Computed values

compound & symmetry & case & functional & remark & result & experimental value \\
\hline
pyrite-type copper diselenide & - & (001) surface plane, 6.0 Å film & LDA & - & average nearest-neighbor distance ⟨d_NN⟩ 2.399 Å; film thickness (nucleus to nucleus) 4.377 Å; minimum atomic pair distance r_min 2.391 Å & - \\
IrPtSi₂ (iridium platinum silicide) & Pmn2₁ & (100) surface plane, 3.5 Å film & LDA & - & DOS within ~0.4 eV of E_F 0.601 states/eV per atom & - \\
intermetallic Ti₂NiSn & Ama2 & (100) surface plane, 6.8 Å film & PW91 & doubtful: it includes the strain energy of another functional's geometry & surface energy 1.4 J/m² & - \\
Ga2SeS & P-3m1 & sheet, 1 layer & PBE+D3(BJ) & - & average nearest-neighbor distance ⟨d_NN⟩ 2.410 Å; separation of the outermost nuclei along the surface normal 4.725 Å; lattice constant a 3.680 Å & - \\
NbSb2O7F & Cmmm & - & PBE & - & D_calc 5.664 g/cc; average nearest-neighbor distance ⟨d_NN⟩ 1.986 Å; lattice constant a 6.429 Å; lattice parameter b 11.10 Å; lattice constant c 3.840 Å; average bond length from Sb to its 6 closest atoms 2.044 Å & - \\
Mg2 S1 Se1 & R3̄m & (112̄0) surface plane, 9.4 Å film & HSE06@PBE & - & ionization potential (IP) 5.5 eV & - \\
Ge1 I16 Pb6 Sn1 & - & atomically thin sheet & PBE+D3 & doubtful: it includes the strain energy of another functional's geometry & mixing enthalpy ΔH_mix with respect to Pb₃SnI₈ and Pb₃GeI₈ in the same 2D structure -0.150 meV per atom & - \\
intermetallic TiTaAl₄ & Amm2 & (010) surface plane, 5.8 Å film & PBEsol & - & DOS within ~0.2 eV of E_F 0.625 states/eV per atom & - \\
Cu3Au-type PdAu₃ & - & neutral missing palladium atom (V_Pd), 32-atom cell & r2SCAN & - & DOS within ~0.4 eV of E_F 0.339 states/eV per atom & - \\
HfTi3N4 & R-3m & neutral Ti vacancy (site 1 of 2), 32-atom cell & r2SCAN & - & mean outward displacement of first-shell atoms from the defect site 0.085 Å; largest displacement magnitude among host-lattice atoms 0.086 Å & - \\
fluorite-type lutetium dihydride & - & - & PBE+D3 & doubtful: it includes the strain energy of another functional's geometry & E_f -0.7 eV per atom & formation enthalpy -208 kJ/mol, or -0.719 eV/atom \\
Al3 As1 Ga1 P3 & R3m & neutral missing phosphorus atom (V_P) (next to 4 Al), 32-atom cell, from the pure elements & LDA & doubtful & E_form 4.0 eV & - \\
C4 Si3 Sn1 & P3m1 & germanium dopant on a silicon site (Ge_Si) (site 2 of 3), 1 in 12 & GFN1-xTB (tight binding) & - & computed widest gap in the density of states around E_F 2.102 eV; computed electronic gap between occupied and empty levels 2.102 eV & - \\
InCl (indium(I) chloride) & - & (001)-cut slab, about 9 Å thick, with Ag for the outermost In & HSE06 & - & computed VBM–CBM gap 3.0 eV & - \\
Al1 As4 Ga5 P2 & P1 & - & PBEsol & - & D_calc 4.676 g/cc; average nearest-neighbor distance ⟨d_NN⟩ 2.389 Å; lattice constant a 6.844 Å; lattice parameter b 6.845 Å; lattice constant c 6.845 Å; average bond length from Ga to its 4 closest atoms 2.419 Å & - \\
orthorhombic dicobalt silicide & - & (001) surface plane, 10.5 Å film & PBEsol & - & surface energy 2.7 J/m² & - \\
intermetallic NbCoPb & F4̄3m & - & PBE & doubtful & harmonic mean of the directional hole effective masses 0.595 m_0 & - \\
Zr2VCoH6 & Amm2 & (010) surface, 3.6 Å film & PBE & - & DOS within ~0.2 eV of E_F 0.479 states/eV per atom; spin polarization around the Fermi energy -5.83 %; highest spin magnetic moment among all atomic sites 0.834 μ_B & - \\
FeSb2 & Pnnm & (010) surface, 16.3 Å film & PBE & - & surface energy 0.9 J/m² & - \\
WMoB₄ (tungsten molybdenum boride) & R3m & sulfur dopant on a boron site (S_B) (site 2 of 4), 1 in 16 & PBEsol & - & DOS within ~0.4 eV of E_F 0.256 states/eV per atom & - \\
alpha-cristobalite silica & - & (100) surface plane, 7.4 Å film & MS2 & - & computed minimum vertical band gap 6.120 eV & bulk SiO2 (P42/mnm): optical gap 8.75 eV (single crystal, 290 K, optical absorption threshold) \\
Ru2Rh & C2/c & (001) surface, 6.4 Å film & r2SCAN & - & work function φ 5.1 eV & - \\
1T-SnSSe & - & atomically thin sheet, 2 layers & PBE0@PBE & doubtful & ionization potential (IP) 7.3 eV & - \\
K₂PtCl₄ (potassium tetrachloroplatinate) & P4/mmm & antimony dopant on a platinum site (Sb_Pt), 1 in 4 & r2SCAN & - & lattice constant a 7.163 Å; lattice constant c 4.059 Å; avg. dopant–NN distance (4 neighbors) 2.653 Å; change in cell volume per atom 2.032 % & - \\